(C2H6)(CH4)(HCl)2(PBrF2) (P1) by HSE → calculated E$_{g}$^dir 6.20 eV
orthorhombic Be$_{5}$Ge$_{2}$N$_{6}$ (#18) by MPB, on r2SCAN with the gap of HSE06 → min. wavelength for anomalous dispersion (negative β$_{2}$) in a waveguide 505 nm
1T-ZrTe2 (P-3m1), wavelength: 705, thickness: 10 by r2SCAN+D4 (remark: only rough, in a semimetal) → ratio of the two largest principal plasma energies (smaller/larger) 1
trigonal RbErMgBr$_{6}$ (#149), gap: HSE06, wavelength: 589, thickness: 500 by an independent-particle absorption spectrum (r2SCAN+rVV10, shifted to HSE06's gap) (remark: 4f levels left out) → calculated absorption onset relative to the band gap 0.02 eV, real part of the complex refractive index at 589 nm 1.74, birefringence Δn at 589 nm 0.011
monoclinic Tl$_{3}$In$_{3}$Se$_{2}$S$_{4}$ (#12), (001)-oriented surface by r²SCAN → surface energy σ 0.2 J m-2
orthorhombic ordered CdSe$_{0.75}$S$_{0.25}$ (#31) by HSEsol, of the electrons alone, at long wavelengths → Δn 0.020, refraction index 2.427; vs observed: CdSe0.75S0.25 (alloy, P63mc): refractive index = 2.38 (film, transmission)
triclinic Si$_{3}$F$_{10}$ (#1) by HSE → calculated electronic band gap 3.1 eV
rhombohedral V$_{3}$C$_{2}$H (#166), (01$\bar{1}$5)-oriented surface by GGA-PBEsol → work function φ 4.3 eV
orthorhombic BaMgHgSb$_{2}$ (#62) by HSE06+D3 → formation energy per atom -0.7 eV per atom
Cs2SrO2 (Ibam) by G0W0 with spin-orbit coupling → calculated electronic band gap 3.8 eV
Ga4HfSe6 (R-3m) by r2SCAN+D4 → ρ$_{calc}$ 5.59 g/cc, ΔE vs. competing phases 2 meV atom⁻¹
orthorhombic PbPtSe$_{3}$ (#63) by r2SCAN+rVV10 → G 25 GPa, Young's modulus 66 GPa